Simulation summary

CdSbO2F (space group P21/m, monoclinic) ([010] axis strained uniaxially by -2%) was studied in HSE06+D3, where its theoretical minimum direct band gap equals 3.164 eV, its hole conductivity effective mass (directional harmonic mean) equals 0.790 mₑ, its elastic strain energy equals 1.949 meV atom⁻¹ and its uniaxial stress (tension positive) equals -1.925 GPa.
Within DFT-PBEsol, cubic barium calcium tungstate (remark: without LO-TO splitting) is found to have a highest Γ-point phonon frequency of 836 cm⁻¹. In the lab, Ba2CaWO6 (Fm-3m) shows a highest zone-centre phonon of 838 cm⁻¹ (powder, Raman).
CrFe5Ni (space group R3m, rhombohedral) was studied in MACE-MPA-0 (machine-learned potential), where its ΔHf equals 0.11 eV per atom.
Within DFT-r2SCAN, Ca4SbBr5 (space group C2/m, monoclinic) is found to have an average electron effective mass of 0.48 mₑ.
Within DFT-HSE06, CrAs2 (chromium diarsenide) (space group Cmc21, orthorhombic) (remark: doubtful: it includes the strain energy of another functional's geometry) is found to have an energy difference ΔE with respect to the C2/m phase of -13.82 meV atom⁻¹.
TiMoRu2 (space group P4/mmm, tetragonal) was studied in DFT-r2SCAN, where its mean magnitude of the group velocity on the Fermi surface equals 4.531 10⁵ m/s.
Within DFT-r2SCAN, Pd3Ni3Cd2 (space group Pmmm, orthorhombic) is found to have a ρ_calc of 10.40 g/cm³, a ⟨dNN⟩ of 2.682 angstrom, a lattice parameter a of 3.909 angstrom, a b-axis length of 3.920 angstrom, a lattice parameter c of 7.502 angstrom and an average Pd-site bond length (12 nearest neighbors) of 2.739 angstrom.
VRh (space group Cmmm, orthorhombic) ((001)-plane biaxial strain: -3%) was studied in PET-OMat-S (machine-learned potential), where its elastic strain energy equals 30.68 meV atom⁻¹ and its mean biaxial stress (tension positive) equals -12.05 GPa.
Ta5S8 (space group C2/m, monoclinic) (at 1.5 GPa) was studied in r²SCAN+D3(BJ), where its maximum first-shell bond length around sulfur equals 2.526 angstrom and its ΔV/V0 equals -1.887 %.
InGeS3 (space group P-31m, trigonal) was studied in PET-OMAD-S+D3(BJ) (machine-learned potential), where its compression modulus equals 44 GPa.
Within DFT (LDA), C7H5NO5 (space group P-1) is found to have a theoretical band gap of 2.38 eV.
Within DFT-HSE06, Sn6Se5 (space group C2/m, monoclinic) is found to have a theoretical band gap of 0.00 eV.
monoclinic indium monoselenide (space group C2/m, monoclinic) was studied in rVV10, where its G_Hill equals 15.70 GPa, its Hill Young's modulus EH equals 39.79 GPa, its energy difference ΔE with respect to the P63/mmc phase equals 10.81 meV atom⁻¹ and its Poisson's ratio (Hill) equals 0.267.
Within DFT-PBEsol, Na2Mn3Cl8 (space group R-3m, rhombohedral) (up-up-down spin configuration) is found to have a magnetic moment per atom of 0.38 μB/atom.
Within r²SCAN+D3(BJ), C10F22 (space group P-1, triclinic) is found to have a ΔHf of -1.59 eV per atom.
TaNbWMo (space group F-43m, cubic) ([001] axis strained uniaxially by +2.25%) was studied in MS2, where its volume per atom equals 16.7 A^3/atom.
CaIn2S4 (space group R3m) was studied in r²SCAN+D3(BJ) (remark: doubtful), where its hole conductivity effective mass (directional harmonic mean) equals 1.747 mₑ.
Within DFT-r2SCAN, Ti2Si2MoC5 (space group P3m1) is found to have a volume per atom of 12.0 A^3/atom.
Within DFT-r2SCAN, Ti7Bi (space group I4/mmm, tetragonal) ((110)-plane biaxial strain: -3%) is found to have a volume per atom of 17.4 A^3/atom.
Rb2MnBr4 (space group I4/mmm) was studied in HSE06+BSE (remark: not the ground state), where its Eb^exc of the direct-exciton ground state equals 1.399 eV, its optical gap (lowest bright exciton) equals 3.935 eV and its BSE refractive index at 589 nm equals 1.808.
Cd2Ge2Sb3P (space group C2) was studied in DFT-HSE06, where its theoretical minimum direct band gap equals 0.355 eV and its hole conductivity effective mass (directional harmonic mean) equals 0.064 mₑ.
Within DFT-HSE06, LiHg2TlSe4 (space group I-42m, tetragonal) (keeping the LiHg2TlS4 lattice) is found to have a theoretical band gap of 1.07 eV.
Within EAM (force field), Co7Ni5 (space group Pmm2) (+2% uniaxial strain along [001]) is found to have a volume per atom of 11.1 A^3/atom.
Within DFT-r2SCAN, Ni4Ag (space group I4/m, tetragonal) is found to have a volume per atom of 11.9 A^3/atom.
Si9C7 (space group P3m1) (at 2 GPa) was studied in DFT-HSE06, where its electronic DOS in a window of about ±0.4 eV centered on the Fermi energy equals 0.153 states/eV per atom.
C10H4Cl4N2O2 (space group C2/c, monoclinic) was studied in rVV10, where its volume per atom equals 13.2 A^3/atom. When C10H4Cl4N2O2 (C2/c) is measured, the volume is 13.57 Å³/atom (173 K, diffraction).
AgAlHBr3 (space group P1, triclinic) was studied in DFT-r2SCAN, where its volume per atom equals 29.4 A^3/atom.
N3I (space group Cmc21) (at 4 GPa) was studied in HSE06+D3, where its volume per atom equals 17.1 A^3/atom.
KPtH3 (space group P63/mmc) was studied in DFT-PBEsol, where its G_Hill equals 16.55 GPa, its Hill Young's modulus EH equals 42.39 GPa, its C11 equals 36.01 GPa, its C12 equals 14.06 GPa, its C13 equals 6.02 GPa and its C33 equals 242.7 GPa.
Within DFT (LDA), CoCu3Al6 (space group P3m1) is found to have an electronic DOS in a window of about ±0.2 eV centered on the Fermi energy of 0.192 states/eV per atom.
Ta2Mo2CN3 (space group P3m1, trigonal) ([0001] axis strained uniaxially by +0.5%) was studied in SCAN, where its electronic DOS in a window of about ±0.2 eV centered on the Fermi energy equals 0.311 states/eV per atom.
Within DFT-PBEsol, CoPdNi (space group Imm2, orthorhombic) ((001)-plane biaxial strain: +0.8%) is found to have a volume per atom of 12.0 A^3/atom.